crystal & symmetry & system & theory & calculated lowest direct band-gap energy E_dir [eV] & measured \\
\hline
carbon & Fd-3m, cubic & (110) slab, 5.0 Å film, hydrogen-capped & HSE06@PBE & 3.184 & bulk C (diamond, Fd-3m): smallest direct gap = 7.3 eV \\
β-gallium(II) selenide & P6₃/mmc, hexagonal & - & LDA (VWN) & 0.625 & smallest direct gap = 1.97 eV (powder, diffuse reflectance) \\
PbSnSSe & R3m, rhombohedral & - & hybrid DFT (HSE06) & 0.435 & - \\
In₄TeSeS₂ & Pm, monoclinic & freestanding sheet, 1 layer & HSE06@PBE & 2.052 & - \\
2H-tungsten telluride & - & freestanding sheet, 4 layers & optB88-vdW & 1.015 & - \\
arsenic selenide & C2/m, monoclinic & freestanding sheet, 1 layer & DFT (LDA) & 0.869 & bulk As2Se3 (phase not stated): smallest direct gap = 2.0 eV (single crystal, 300 K, optical absorption) \\
In2TeSe & R3m & sheet, 1 layer & HSE06@PBE & 1.746 & - \\
SnSi₃H & - & freestanding sheet & HSE03 & 1.326 & - \\